{"formula": "YAlO3", "sg": "Pnma", "case": "on the r2SCAN+rVV10 structure", "expt.": "refractive index = 1.96, size of the birefringence = 0.017 (single crystal, at 589 nm)", "xc": "r2SCAN", "remark": "of the electrons alone, at long wavelengths", "refractive index n": 1.96, "birefringence Δn": 0.0316}
{"formula": "galenobismutite (Bi2PbS4)", "xc": "HSE06+D3", "computed bandgap energy [eV]": 1.6}
{"formula": "hcp Mg", "sg": "P63/mmc", "case": "geometry: r2SCAN", "expt.": "bulk modulus = 35 GPa (hcp, 298 K)", "xc": "RPA", "bulk modulus B0 [GPa]": 39}
{"formula": "1T-Se2Zr", "sg": "P-3m1", "xc": "PBE0", "average volume per atom [Å³ per atom]": 28}
{"formula": "double perovskite Ba2MgO6W", "case": "geometry: r2SCAN", "xc": "QSGW", "computed bandgap energy [eV]": 5.9}
{"formula": "zinc-blende AsIn", "expt.": "a = 6.058 Å (cubic)", "xc": "LDA", "a-axis lattice constant [Å]": 6.026}
{"formula": "α-B4CaO7", "expt.": "formation enthalpy = -798.3 kcal/mol (298 K, crystalline)", "xc": "optB86b-vdW", "enthalpy of formation [eV atom⁻¹]": -2.7}
{"formula": "antifluorite Mg2Pb", "case": "geometry: r2SCAN", "xc": "PBE0", "computed bandgap energy [eV]": 0.8}
{"formula": "o-C3Fe7", "sg": "Pnma", "xc": "BLYP", "enthalpy of formation [eV atom⁻¹]": 0.2}
{"formula": "triclinic CuO4W", "expt.": "formation enthalpy = -1105 kJ/mol (298 K)", "xc": "PBE+U", "enthalpy of formation [eV atom⁻¹]": -1.7}
{"formula": "rock-salt EuS", "sg": "Fm-3m", "expt.": "C11 = 131 GPa (cubic, 77 K), C12 = 11 GPa (ultrasonic velocity)", "xc": "PBE0", "aggregate shear modulus [GPa]": 36.5, "aggregate Young's modulus [GPa]": 88.4, "aggregate Poisson's ratio": 0.210, "C11 [GPa]": 122, "C12 [GPa]": 15.4, "C13 [GPa]": 15.4}
{"formula": "Ba2ClCsS4Sn", "sg": "P21/c", "expt.": "volume = 30.44 Å³/atom (153 K, diffraction)", "xc": "vdW-DF-cx", "average volume per atom [Å³ per atom]": 30}
{"formula": "L12 FeNi3", "sg": "Pm-3m", "xc": "optB88-vdW", "enthalpy of formation [eV atom⁻¹]": -0.1}
{"formula": "wolframite InO4Ta", "xc": "HSE06+D3", "computed bandgap energy [eV]": 5.5}
{"formula": "wurtzite SZn", "sg": "P63mc", "expt.": "band gap = 3.91 eV (2H, 2 K, gap at Gamma)", "xc": "r2SCANh", "computed direct band gap [eV]": 3.44}
{"formula": "B33 PdZr", "xc": "r2SCAN+D3", "a-axis lattice constant [Å]": 3.338, "lattice parameter b [Å]": 10.359, "unit cell dimension c [Å]": 4.329}
{"formula": "Ag8SiS6", "sg": "Pna21", "xc": "r2SCAN+D3", "enthalpy of formation [eV atom⁻¹]": -0.3}
{"formula": "orthorhombic I", "sg": "Cmce", "expt.": "refractive index = 3.34 (at 1800 nm)", "xc": "PBEsol", "remark": "of the electrons alone, at long wavelengths", "refractive index n": 4.10, "birefringence Δn": 3.78}
{"formula": "Aurivillius-phase Bi2Nb2O9Sr", "sg": "Cmc21", "case": "geometry: r2SCAN", "expt.": "band gap = 3.43 eV (orthorhombic)", "xc": "G0W0@PBE", "computed direct band gap [eV]": 3.93}
{"formula": "O18Se5Sr2V3", "sg": "Pnma", "xc": "SCAN", "enthalpy of formation [eV atom⁻¹]": -1.9}
{"formula": "CsIO3", "sg": "R3m", "expt.": "volume = 20.37 Å³/atom (296 K, diffraction)", "xc": "PBE+D3", "average volume per atom [Å³ per atom]": 21}
{"formula": "Cu2S4SnZn", "sg": "I-4", "expt.": "volume = 20.02 Å³/atom (293 K, diffraction)", "xc": "optB86b-vdW", "average volume per atom [Å³ per atom]": 20}
{"formula": "tetragonal CsO2", "expt.": "volume = 24.55 Å³/atom (diffraction)", "xc": "HSE06+D3", "average volume per atom [Å³ per atom]": 24}
{"formula": "Bi12GeO20", "sg": "I23", "expt.": "optical gap = 3.0 eV (approximate absorption edge)", "xc": "SCAN", "computed bandgap energy [eV]": 2.7}